DFT results

1. Cs2AuInI6 (space group No. 123): DFT (PBE) a-axis length 5.982 Å, cell parameter along the c axis 12.10 Å, crystallographic density D_x 5.135 g/cm3, ⟨d_NN⟩ 3.200 Å
2. ScInAl2As4 (space group No. 139): r2SCAN meta-GGA a-axis length 5.457 Å, cell parameter along the c axis 10.94 Å, crystallographic density D_x 5.236 g/cm3, ⟨d_NN⟩ 2.728 Å
3. FePd (space group No. 194), (0001) plane strained biaxially by +2%: DFT (PBEsol) a-axis length 2.727 Å, cell parameter along the c axis 8.447 Å, crystallographic density D_x 9.907 g/cm3, ⟨d_NN⟩ 2.634 Å, shortest Fe nearest-neighbour distance 2.634 Å, longest center-to-vertex distance in the Fe coordination polyhedron 2.727 Å
4. InAuO (space group No. 67): DFT (PBE) a-axis length 6.403 Å, b lattice parameter 8.471 Å, cell parameter along the c axis 4.774 Å, crystallographic density D_x 8.408 g/cm3, ⟨d_NN⟩ 2.157 Å
5. Fe6GaSn (space group No. 187), magnetic ordering: ferromagnetic: DFT (PBE) a-axis length 5.308 Å, cell parameter along the c axis 4.256 Å, crystallographic density D_x 8.372 g/cm3, ⟨d_NN⟩ 2.522 Å
6. SnGe2O6 (space group No. 5), (001) plane strained biaxially by -1.2%: r2SCAN meta-GGA (remark: doubtful) a-axis length 9.037 Å
7. Bi2RuAlO6 (space group No. 225), under an applied pressure of 4 GPa: DFT (PBEsol) a-axis length 7.642 Å, crystallographic density D_x 9.555 g/cm3, ⟨d_NN⟩ 2.043 Å, shortest O nearest-neighbour distance 1.867 Å, longest center-to-vertex distance in the O coordination polyhedron 1.954 Å, volume change -1.868 %
8. Pd6GeSi2 (space group P-62m), +1% biaxial strain in the (0001) plane: r2SCAN meta-GGA a-axis length 6.599 Å, cell parameter along the c axis 3.467 Å, crystallographic density D_x 9.744 g/cm3, ⟨d_NN⟩ 2.485 Å, shortest Si nearest-neighbour distance 2.412 Å, longest center-to-vertex distance in the Si coordination polyhedron 2.670 Å
9. Fe2PtPdNi8 (space group No. 6), uniaxial strain ∥ [001]: -4.5%: DFT (PBE) a-axis length 5.114 Å, b lattice parameter 3.699 Å, cell parameter along the c axis 7.743 Å, crystallographic density D_x 10.37 g/cm3, ⟨d_NN⟩ 2.423 Å, shortest Pt nearest-neighbour distance 2.512 Å
10. Sc2ZrAs2Se2 (space group Pmmm), +1.5% biaxial strain in the (010) plane: DFT (PBEsol) a-axis length 5.415 Å, b lattice parameter 5.331 Å, cell parameter along the c axis 5.446 Å, crystallographic density D_x 5.164 g/cm3, ⟨d_NN⟩ 2.672 Å, shortest Se nearest-neighbour distance 2.666 Å
11. KNbSe3 (space group No. 160), under an applied pressure of 4.5 GPa: r2SCAN meta-GGA a-axis length 7.060 Å, cell parameter along the c axis 8.824 Å, crystallographic density D_x 4.825 g/cm3, ⟨d_NN⟩ 2.599 Å, shortest Nb nearest-neighbour distance 2.368 Å, longest center-to-vertex distance in the Nb coordination polyhedron 2.368 Å
12. W2SeTe3, sheet: DFT (PBE) a-axis length 3.489 Å, b lattice parameter 6.038 Å, ⟨d_NN⟩ 2.643 Å, distance between the outermost atomic planes 3.704 Å, shortest Se nearest-neighbour distance 2.552 Å, longest center-to-vertex distance in the Se coordination polyhedron 2.565 Å
13. SiC7 (space group No. 215): DFT (PBE) a-axis length 3.811 Å, crystallographic density D_x 3.364 g/cm3, ⟨d_NN⟩ 1.635 Å, shortest Si nearest-neighbour distance 1.764 Å, longest center-to-vertex distance in the Si coordination polyhedron 1.764 Å
14. Ga3Al2InN6 (space group P31m): DFT (PBEsol) a-axis length 5.568 Å, cell parameter along the c axis 5.198 Å, crystallographic density D_x 5.496 g/cm3, ⟨d_NN⟩ 1.931 Å
15. RbI (space group P63/mmc), at 1 GPa, started as P63/mmc: DFT (PBE) a-axis length 5.004 Å, cell parameter along the c axis 8.897 Å, crystallographic density D_x 3.656 g/cm3, ⟨d_NN⟩ 3.646 Å, shortest Rb–X distance (X any atom) 3.646 Å [measured: RbI (cubic, Fm-3m) at ambient pressure: density 3.55 g/cm³ (298 K)]
16. NiFe (space group R-3m): DFT (PBEsol) a-axis length 3.947 Å, cell parameter along the c axis 19.35 Å, crystallographic density D_x 8.744 g/cm3, ⟨d_NN⟩ 2.393 Å, shortest Ni–X distance (X any atom) 2.382 Å [measured: NiFe (tetrataenite, P4/mmm): density 8.28 g/cm³]
17. InGa3TeSe3 (space group P3m1): PBE+D3(BJ) a-axis length 3.900 Å, cell parameter along the c axis 16.39 Å, crystallographic density D_x 5.293 g/cm3, ⟨d_NN⟩ 2.545 Å, shortest Te nearest-neighbour distance 2.781 Å, longest center-to-vertex distance in the Te coordination polyhedron 2.781 Å
18. ordered Sc0.6In0.4N (space group No. 166): DFT (PBEsol) a-axis length 3.234 Å, cell parameter along the c axis 38.91 Å, crystallographic density D_x 6.143 g/cm3, ⟨d_NN⟩ 2.255 Å, shortest In nearest-neighbour distance 2.314 Å, longest center-to-vertex distance in the In coordination polyhedron 2.315 Å
19. TbAl4 (space group Imma), -1% biaxial strain in the (001) plane: DFT (PBEsol) a-axis length 4.350 Å, b lattice parameter 6.098 Å, cell parameter along the c axis 13.69 Å, crystallographic density D_x 4.882 g/cm3, ⟨d_NN⟩ 2.747 Å, shortest Al nearest-neighbour distance 2.597 Å [measured: unstrained TbAl4 (phase not stated): density 4.661 g/cm³ (X-ray density)]
20. Ru2CoNiSi8 (space group No. 10), under an applied pressure of 1.5 GPa: DFT (PBE) a-axis length 6.583 Å, b lattice parameter 3.815 Å, cell parameter along the c axis 7.026 Å, crystallographic density D_x 5.390 g/cm3, ⟨d_NN⟩ 2.330 Å, shortest Si nearest-neighbour distance 2.282 Å
21. Fe2SiO5 (space group No. 36): PBE+U a-axis length 14.01 Å, b lattice parameter 4.777 Å, cell parameter along the c axis 5.167 Å
22. ordered Sc0.75Al0.25N (space group No. 166): DFT (PBE) a-axis length 3.128 Å, cell parameter along the c axis 30.49 Å, crystallographic density D_x 4.200 g/cm3, ⟨d_NN⟩ 2.196 Å, shortest Al nearest-neighbour distance 2.131 Å, longest center-to-vertex distance in the Al coordination polyhedron 2.131 Å
23. MgMn6Ge6 (space group No. 191): DFT (PBE) a-axis length 5.161 Å, cell parameter along the c axis 8.063 Å [measured: a = 5.203, c = 8.091 Å (X-ray powder diffraction)]
24. PbSiAsSb (space group No. 160): rev-vdW-DF2 a-axis length 4.127 Å, cell parameter along the c axis 27.25 Å, crystallographic density D_x 5.354 g/cm3, ⟨d_NN⟩ 2.532 Å
25. gamma′-Fe4C, NSP calculation: DFT (PBE) a-axis length 3.697 Å, crystallographic density D_x 7.739 g/cm3, ⟨d_NN⟩ 2.001 Å
26. GaVS2Se2 (space group No. 6): PBE+D3(BJ) a-axis length 5.688 Å, b lattice parameter 3.299 Å, cell parameter along the c axis 6.223 Å, crystallographic density D_x 4.875 g/cm3, ⟨d_NN⟩ 2.388 Å, β angle of the conventional unit cell 90.70 °
27. Mg2CdZnTe4 (space group No. 6), ordered, space group Pm, 62% unlike pairs: DFT (PBE) a-axis length 7.475 Å, b lattice parameter 4.553 Å, cell parameter along the c axis 7.909 Å, crystallographic density D_x 4.545 g/cm3, ⟨d_NN⟩ 2.757 Å
28. Au2O3 (space group No. 43), uniaxial strain ∥ [001]: +1.6%: DFT (PBEsol) a-axis length 10.42 Å, b lattice parameter 12.77 Å, cell parameter along the c axis 3.972 Å, crystallographic density D_x 11.11 g/cm3, ⟨d_NN⟩ 1.979 Å, shortest Au nearest-neighbour distance 1.960 Å [measured: Au2O3 (Fdd2): a = 10.52, b = 12.827, c = 3.838 Å (diffraction, on the paper's own axes); unstrained Au2O3 (Fdd2): density 10.61 g/cm³]
29. Ga4Al2N3P3 (space group No. 156), (0001) plane strained biaxially by +2%: DFT (PBEsol) a-axis length 3.550 Å, cell parameter along the c axis 17.13 Å, crystallographic density D_x 4.156 g/cm3, ⟨d_NN⟩ 2.073 Å, shortest Al nearest-neighbour distance 1.881 Å, longest center-to-vertex distance in the Al coordination polyhedron 2.098 Å
30. NiIn4 (space group No. 68), (001) plane strained biaxially by -1%: DFT (PBE) a-axis length 6.199 Å, b lattice parameter 12.07 Å, cell parameter along the c axis 6.203 Å, crystallographic density D_x 7.409 g/cm3, ⟨d_NN⟩ 2.693 Å, shortest In nearest-neighbour distance 2.693 Å
31. Nb3N2 (space group R-3m), +3% biaxial strain in the (0001) plane: DFT (PBE) a-axis length 3.208 Å, cell parameter along the c axis 21.85 Å, crystallographic density D_x 7.848 g/cm3, ⟨d_NN⟩ 2.195 Å, shortest Nb nearest-neighbour distance 2.182 Å, longest center-to-vertex distance in the Nb coordination polyhedron 2.245 Å
32. In3Ga2AlN6 (space group No. 8), uniaxial strain ∥ [001]: -1%: DFT (PBE) a-axis length 12.48 Å, b lattice parameter 3.378 Å, cell parameter along the c axis 7.993 Å, crystallographic density D_x 6.066 g/cm3, ⟨d_NN⟩ 2.012 Å, shortest N nearest-neighbour distance 1.902 Å